Computed values

[SevenNet-l3i5 (machine-learned potential)] Sc2YAlO6 [P-6m2] (remark: without LO-TO splitting): highest phonon wavenumber at q = 0 (without LO–TO splitting) = 783 cm⁻¹
[MACE-MPA-0 (machine-learned potential)] monoclinic Sn2GeSiO8 [C2, No. 5], uniaxial strain ε = -1.5% along [100]: volume = 18.0 Å3/atom
[r²SCAN] orthorhombic Ni7CdO8 [Amm2, No. 38]: magnetization M = 0.12 μB/atom
[SevenNet-l3i5 (machine-learned potential)] orthorhombic NiRu3 [Immm, No. 71] (remark: doubtful: it relaxed to a cell whose proportions differ from the given one's by over 8%): volume = 13.1 Å3/atom
[GGA-PBEsol] cubic HgPt3 [Pm-3m, No. 221], under biaxial strain of +0.8% in the (111) plane: volume = 16.2 Å3/atom
[GGA-PBEsol] cubic SnCoNb [F-43m, No. 216], under biaxial strain of -1.5% in the (001) plane: volume = 16.7 Å3/atom [experiment: unstrained SnCoNb (F-43m): volume 17.53 Å³/atom (diffraction)]
[PET-OMat-S (machine-learned potential)] cubic ZnAu3 [Pm-3m, No. 221]: Voigt–Reuss–Hill shear modulus = 17.17 GPa, VRH Young's modulus = 49.25 GPa, elastic stiffness coefficient c11 = 137.1 GPa, elastic stiffness coefficient c12 = 119.7 GPa, elastic stiffness coefficient c44 = 26.91 GPa, Poisson's ratio (Hill) = 0.435
[LDA] CuPt-type AlInP2, uniaxial strain ε = +2.25% along [11-20] (remark: doubtful: it includes the strain energy of another functional's geometry): E_strain = 9.350 meV/atom
[GGA-PBE] trigonal GaYP2 [P3m1, No. 156] (remark: doubtful: the cell is unstable against strain in DFT): elastic stiffness coefficient c11 = 79.29 GPa, elastic stiffness coefficient c12 = 36.52 GPa, elastic stiffness coefficient c13 = 45.33 GPa, elastic stiffness coefficient c33 = 106.7 GPa, elastic stiffness coefficient c44 = -0.27 GPa
[TPSS] cubic Fe3O4 [Fd-3m, No. 227], under biaxial strain of +0.8% in the (110) plane (remark: not the ground state): computed bandgap = 0.00 eV
[GGA-PBE] trigonal GaInP2 [P3m1, No. 156], under biaxial strain of +1.6% in the (0001) plane: strain along the (0001) plane normal = -0.661 %
[CHGNet 0.3.0 (machine-learned potential)] rhombohedral ZnMgO2 [R-3m, No. 166], under biaxial strain of -1% in the (0001) plane: volume = 9.8 Å3/atom
[HSE] CdCl2, sheet, +3% uniaxial strain in its plane, at right angles to a shortest lattice vector, other dimensions held: computed lowest direct bandgap = 5.206 eV
[revPBE] trigonal Zn3Hg3STe5 [P3m1, No. 156]: volume = 33.1 Å3/atom
[WC] rhombohedral HgK4CS [R3m, No. 160], under biaxial strain of +2% in the (0001) plane: computed lowest direct bandgap = 0.392 eV
[GGA-PBEsol] Fe2GeSi [P-6m2], +3% biaxial strain in the (0001) plane: strain along the (0001) plane normal = -1.911 %